DFT results

Crystal; Symmetry; Case; observed; Theory; Remark; Result
CuPt-ordered AlAs2Ga; -; -1.5% uniaxial strain along [1-100]; -; PBE; -; lowest zone-centre optic mode frequency (negative when imaginary) 64.52 cm^-1
Fe2PdZn; P4/mmm; -; -; rVV10; not the ground state; volume 13.7 A^3/atom
Pb5Se2Te3; C2/m; -1% biaxial strain in the (001) plane; -; PBEsol; -; computed smallest direct gap 0.315 eV
GeO4Zr; Cmmm; -; -; SevenNet-0 (machine-learned potential); -; lowest zone-centre optic mode frequency (negative when imaginary) 134.8 cm^-1
B2FePd; Pmc21; -; -; LDA; doubtful; near-Fermi-level density of states (DOS, window half-width ≈ 0.2 eV) 0.309 states/eV per atom
GeS3SeSn; P1; -1.5% biaxial strain in the (001) plane; -; optB86b-vdW; doubtful; mh* (harmonic average over directions) 0.930 mₑ
Co3GePtSi3; R3; +1.5% biaxial strain in the (11-20) plane; -; PBEsol; -; near-Fermi-level density of states (DOS, window half-width ≈ 0.2 eV) 0.467 states/eV per atom
AsIn2P; P3m1; +2% biaxial strain in the (0001) plane; -; GFN1-xTB (tight binding); -; "energy relative to the unstrained structure 7.014 meV atom⁻¹; average of the two in-plane principal stresses (tension taken as positive) 2.038 GPa"
GeMgO6Sn4; P4mm; at 4.5 GPa; -; LDA; -; computed smallest direct gap 1.390 eV
Ba3O9SrTa2; P-3m1; +2% biaxial strain in the (11-20) plane, other dimensions held; -; PBEsol; -; electron effective mass 0.71 mₑ
B3P4Sc; R3m; at 3 GPa; -; GFN1-xTB (tight binding); -; volume 13.4 A^3/atom
Ge2TaTi; Pmm2; +3.6% biaxial strain in the (001) plane, other dimensions held; -; PBEsol; -; "near-Fermi-level density of states (DOS, window half-width ≈ 0.2 eV) 0.492 states/eV per atom; average Fermi velocity 5.789 10⁵ m/s; energy relative to the unstrained structure 43.33 meV atom⁻¹; average of the two in-plane principal stresses (tension taken as positive) 11.25 GPa"
GaInN4ScY; P2/m; -; -; PBEsol; -; volume 12.1 A^3/atom
MgS2Se2Zn3; P3m1; +3% uniaxial strain along [1-100]; -; PBEsol; -; "mh* (harmonic average over directions) 0.403 mₑ; energy relative to the unstrained structure 4.233 meV atom⁻¹; uniaxial stress (+ tensile, − compressive) 2.181 GPa"
C3Ta2V; Immm; -; -; PBEsol; -; "lattice parameter along the a axis 3.078 angstrom; b 4.360 angstrom; cell parameter along the c axis 9.220 angstrom; ρ 12.05 g/cm³; mean distance to the closest neighbouring atom 2.155 angstrom"
cubic antiperovskite ClNa3O; -; +1% biaxial strain in the (001) plane; unstrained ClNa3O (Pm-3m): volume = 18.18 Å³/atom (diffraction); LDA; -; volume 17.2 A^3/atom
AlGaO3; R32; -3.6% biaxial strain in the (10-10) plane; AlGaO3 (alloy, R-3c): band gap = 6.45 eV (film, XPS energy-loss onset); HSE06@PBE; -; computed band gap Eg 5.79 eV
PbGe3Te4; Cm; -; -; PBEsol; -; volume 28.1 A^3/atom
Al2AsSb; P3m1; -; -; PET-OMat-S (machine-learned potential); -; "single-crystal elastic constant C44 27.25 GPa; Poisson's ratio (Hill) 0.263; empirical-model Hv 4.818 GPa; vL (polycrystal) 5.058 km s⁻¹; polycrystalline transverse sound velocity 2.867 km s⁻¹; Debye temperature (elastic) 317.1 K"
Ti; Im-3m; -; volume = 17.68 Å³/atom (298 K, diffraction); PBE+rVV10L; -; volume 17.0 A^3/atom
PbSn2Y; P4/mmm; -; -; PBEsol; -; near-Fermi-level density of states (DOS, window half-width ≈ 0.2 eV) 0.524 states/eV per atom
MgO2Zn; R-3m; -; -; CHGNet 0.3.0 (machine-learned potential); -; volume 9.9 A^3/atom
4H-Ag; -; +0.75% uniaxial strain along [1-100]; -; MACE-MPA-0 (machine-learned potential); without LO-TO splitting; ω_max(Γ) 146 cm^-1
S3TeW2; P3m1; -0.5% uniaxial strain along [1-100]; -; PBE0@PBE; -; computed band gap Eg 1.76 eV